Simulation summary

We ran GGA-PBEsol on Co4RuZr (F-43m, cubic) (+2% equibiaxial strain in (001)) and found that its density is 9.328 g/cm³, its mean distance to the nearest neighbour is 2.482 Å, its shortest distance from Co to its first shell of neighbours is 2.354 Å, its longest distance from Co to its first shell of neighbours is 2.415 Å and its strain normal to the (001) plane is -1.926 %.
We ran GGA-PBEsol on C2Cr2N3Ti3 (I4mm, tetragonal) and found that its magnetic moment is 0.33 μB/atom.
We ran GGA-PBEsol on Al4As4InP (R3m, rhombohedral) (remark: without LO-TO splitting) and found that its highest zone-center phonon is 427 cm-1.
When C14H10 (P21) (at 1 GPa) is calculated with r2SCAN+D3(BJ) (remark: without LO-TO splitting), the highest zone-center phonon is 3226 cm-1. When C14H10 (P21) at ambient pressure is measured, the highest zone-centre phonon is 3088 cm⁻¹ (295 K, Raman scattering).
When AlGa2In3P6 (Pm, monoclinic) (+2.25% [010]/[100] shear strain) is calculated with WC+SOC, the computed smallest direct gap is 1.001 eV.
We ran GGA-PBEsol on AlGe2Pt7 (I4/mmm, tetragonal) and found that its volume is 15.7 Å³/atom.
When CaCoGe2Ru (I-4m2, tetragonal) (uniaxial strain ∥ [001]: +2.4%) is calculated with GGA-PBEsol, the volume is 17.0 Å³/atom.
We ran GGA-PBEsol on CCrGaV (P3m1, trigonal) (P3m1 ordering, 33% unlike pairs) and found that its formation energy is -0.40 eV/atom.
When Cr4GaSe4Te4 (F-43m, cubic) is calculated with SevenNet-0 (machine-learned potential), the bulk modulus is 38 GPa.
We ran GGA-PBEsol on CdPb2S3 (I4/mmm, tetragonal) and found that its lowest optical phonon at the zone centre (negative if imaginary) is -42.62 cm⁻¹.
We ran HSE on Sr2ScNbO6 (I4/m) and found that its computed band gap is 4.51 eV.
We ran GGA-PBEsol on Al4InP2Sb3 (Imm2, orthorhombic) (uniaxial strain ∥ [001]: -0.75%) and found that its hole mass (harmonic mean over directions) is 0.195 m_e, its energy relative to the unstrained cell is 0.265 meV/atom and its uniaxial stress, positive in tension is -0.419 GPa.
We ran HSE on lanthanum yttriate (P-6m2, hexagonal) (-0.8% equibiaxial strain in (0001)) and found that its strain normal to the (0001) plane is 0.232 %.
We ran PET-OMat-S (machine-learned potential) on BaCu2P2 (P4/nmm) and found that its elastic constant C44 is 63.70 GPa, its Poisson's ratio (Hill average) is 0.274, its longitudinal speed of sound in a polycrystal is 4.626 km/s, its transverse speed of sound in a polycrystal is 2.583 km/s and its elastic Debye temperature is 324.1 K.
We ran BLYP on K2Ca2SbBi (P4mm) and found that its formation energy is -0.88 eV/atom.
We ran r2SCAN+D3(BJ) on C14H8Fe2N6O4S4 (P-1) (at 4 GPa) and found that its magnetic moment is 0.05 μB/atom.
When Br6RbV (F-43m, cubic) (in the unit cell of CsVBr6) is calculated with HSE, the computed smallest direct gap is 1.467 eV and the median energy of the optical transitions is 3.967 eV.
We ran r²SCAN on Co3Ga2Zn2 (R-3m, rhombohedral) (in the unit cell of Co3Ga2Al2) (remark: doubtful: the average over energy may be far from the value at the Fermi level itself, and can even change the other way) and found that its density of states within about 0.2 eV of the Fermi level is 0.791 states/eV per atom.
We ran GGA-PBEsol on CoIn8Y2 (P4/mmm, tetragonal) and found that its volume is 22.3 Å³/atom.
We ran optB88-vdW on Sc3CuAu (P2/m) and found that its density of states within about 0.2 eV of the Fermi level is 1.060 states/eV per atom.
We ran PET-MAD-S 1.6 (machine-learned potential) on I4InNa2Tl (Imma, orthorhombic) and found that its lowest optical phonon at the zone centre (negative if imaginary) is 19.59 cm⁻¹.
When cadmium aluminum selenide (I-4, tetragonal) (in the unit cell of CdAl2S4) is calculated with GGA-PBEsol, the electron effective mass is 0.22 m_e.
When SnGeSe2 (P4/mmm) is calculated with HSE (remark: doubtful: it includes the strain energy of another functional's geometry), the energy relative to the R-3m order is 9.016 meV/atom.
When Au9Ga2Zn (P4/mmm, tetragonal) is calculated with LDA (VWN), the computed band gap is 0.00 eV.
When C2SiTa (P3m1, trigonal) is calculated with r²SCAN, the formation energy is -0.05 eV/atom.
When antifluorite dimagnesium plumbide is calculated with LDA (remark: doubtful), the density of states within about 0.2 eV of the Fermi level is 0.105 states/eV per atom.
We ran r2SCAN-L on ReS8WZr2 (Pmm2, orthorhombic) and found that its density of states within about 0.4 eV of the Fermi level is 0.390 states/eV per atom.
When ScCu2O4 (I41/a) (on the lattice of GdCu2O4) is calculated with PBEsol+SOC, the density of states within about 0.4 eV of the Fermi level is 0.432 states/eV per atom, the largest spin moment on one atom is 0.200 μB and the largest orbital moment on one atom, in size is 0.008 μB.
When HgHfN2 (P3m1) is calculated with HSE, the volume is 14.0 Å³/atom.
When GaNaP (C2/m, monoclinic) is calculated with GGA-PBEsol, the density is 3.239 g/cm³, the mean distance to the nearest neighbour is 2.567 Å, the lattice constant a is 9.551 Å, the lattice constant b is 3.847 Å, the lattice constant c is 7.013 Å and the β of the conventional cell is 100.1 °.
We ran LDA+SOC on Ca2CsKSb2 (P4mm, tetragonal) and found that its hole mass (harmonic mean over directions) is 0.743 m_e, its shear modulus (Hill average) is 8.75 GPa, its Young's modulus (Hill average) is 23.15 GPa, its elastic constant C11 is 41.63 GPa and its elastic constant C12 is 7.40 GPa.
When C4H9N (P2_1/c, monoclinic) (+6.75% [100]/[010] shear strain) is calculated with rev-vdW-DF2 (remark: doubtful: the cell may not be fully relaxed), the hole mass (harmonic mean over directions) is 3.286 m_e.